Simulation summary

Pt4SnZr (F-43m) by HSE (remark: without LO-TO splitting) => highest zone-center phonon frequency 270 cm⁻¹
AgIn2 (Fm-3m) by HSE (remark: without LO-TO splitting) => highest zone-center phonon frequency 124 cm⁻¹
Au4Br3ISe4 (P1) by GGA-PBEsol (remark: without LO-TO splitting) => highest zone-center phonon frequency 244 cm⁻¹
AlAs7Ga3In3 (R3m) by SevenNet-l3i5 (machine-learned potential) (remark: without LO-TO splitting) => highest zone-center phonon frequency 335 cm⁻¹
Cd3SSeTe (Imm2) by r²SCAN (remark: without LO-TO splitting) => highest zone-center phonon frequency 243 cm⁻¹
half-Heusler AsIrTi by PET-OMAD-S (machine-learned potential) (remark: without LO-TO splitting) => highest zone-center phonon frequency 251 cm⁻¹
F3V (Pm-3m) by GGA-PBEsol (remark: without LO-TO splitting) => highest zone-center phonon frequency 527 cm⁻¹
MgInAlSe4 (I-4), +1.5% biaxial strain in the (110) plane, other dimensions held by r²SCAN (remark: without LO-TO splitting) => highest zone-center phonon frequency 358 cm⁻¹
AlSb, +1.5% biaxial strain in the (110) plane by r²SCAN (remark: without LO-TO splitting) => highest zone-center phonon frequency 309 cm⁻¹ [expt.: unstrained AlSb (F-43m): highest zone-centre phonon 319 cm⁻¹ (infrared reststrahlen reflectivity)]
Cd6SSe2Te3 (Pm) by GGA-PBEsol (remark: without LO-TO splitting) => highest zone-center phonon frequency 258 cm⁻¹
Cu3Ge2Sc3Si (P-62m) by GGA-PBEsol (remark: without LO-TO splitting) => highest zone-center phonon frequency 312 cm⁻¹
ClF2Li (C2/m) by r²SCAN (remark: without LO-TO splitting) => highest zone-center phonon frequency 488 cm⁻¹
CaFe2Si2 (I4/mmm), +2% uniaxial strain along [100], other dimensions held by GGA-PBEsol (remark: without LO-TO splitting) => highest zone-center phonon frequency 413 cm⁻¹
GeSi3 (C2/m) by GGA-PBEsol (remark: without LO-TO splitting) => highest zone-center phonon frequency 499 cm⁻¹ [expt.: Si0.75Ge0.25 (diamond-type random alloy, Fd-3m): highest zone-centre phonon 502 cm⁻¹ (film, 300 K, Raman scattering)]
Bi3Cd2PPbSn (P1), on the lattice of Cd2SnPbPSb3 by r²SCAN (remark: doubtful: the cells may differ in a second way, such as a distortion that only some of them made, so their differences needn't come from the stated change; without LO-TO splitting) => highest zone-center phonon frequency 315 cm⁻¹
B7Bi3P2Sb2 (R3m) by GGA-PBEsol (remark: without LO-TO splitting) => highest zone-center phonon frequency 745 cm⁻¹
Pt2Si (I4/mmm), +1.2% biaxial strain in the (100) plane by GGA-PBEsol (remark: without LO-TO splitting) => highest zone-center phonon frequency 334 cm⁻¹
C3Si2Ti (P3m1), at 5 GPa by r²SCAN (remark: without LO-TO splitting) => highest zone-center phonon frequency 859 cm⁻¹
CaNiPdSi2 (I-4m2) by HSE12s (remark: without LO-TO splitting) => highest zone-center phonon frequency 360 cm⁻¹
Ag9Pt (P4/mmm) by r²SCAN (remark: without LO-TO splitting) => highest zone-center phonon frequency 173 cm⁻¹
CN2OS2 (P212121), at 1 GPa by HSE06+D3(BJ) (remark: without LO-TO splitting) => highest zone-center phonon frequency 2286 cm⁻¹
Bi4CdGe2Zn (I-4), -4.5% biaxial strain in the (001) plane by GGA-PBEsol (remark: without LO-TO splitting) => highest zone-center phonon frequency 191 cm⁻¹
ordered InAs0.75Sb0.25 (R3m) by N12 (remark: without LO-TO splitting) => highest zone-center phonon frequency 213 cm⁻¹
CGe2Pb3 (I-4m2) by MACE-MPA-0 (machine-learned potential) (remark: without LO-TO splitting) => highest zone-center phonon frequency 346 cm⁻¹
BaFeP2Rh (I-4m2) by HSE (remark: without LO-TO splitting) => highest zone-center phonon frequency 414 cm⁻¹
AlGa2N3 (Imm2) by GGA-PBEsol (remark: without LO-TO splitting) => highest zone-center phonon frequency 700 cm⁻¹
Al2As4Ga3P (R3m) by GFN1-xTB (tight binding) (remark: without LO-TO splitting) => highest zone-center phonon frequency 355 cm⁻¹
HgK2Te (Fm-3m) by GGA-PBEsol (remark: without LO-TO splitting) => highest zone-center phonon frequency 118 cm⁻¹
Cd6S5Se (P3m1) by Stillinger-Weber (force field) (remark: without LO-TO splitting) => highest zone-center phonon frequency 379 cm⁻¹
Ga2O3 (Pnma) by r²SCAN (remark: without LO-TO splitting) => highest zone-center phonon frequency 802 cm⁻¹ [expt.: Ga2O3 (beta (monoclinic), C2/m): highest zone-centre phonon 766.2 cm⁻¹ (single crystal, Raman spectroscopy)]
Ca2LiNTe (P4/mmm) by GGA-PBEsol (remark: without LO-TO splitting) => highest zone-center phonon frequency 391 cm⁻¹
O8SeTe3 (C2), at 4 GPa by GGA-PBEsol (remark: without LO-TO splitting) => highest zone-center phonon frequency 764 cm⁻¹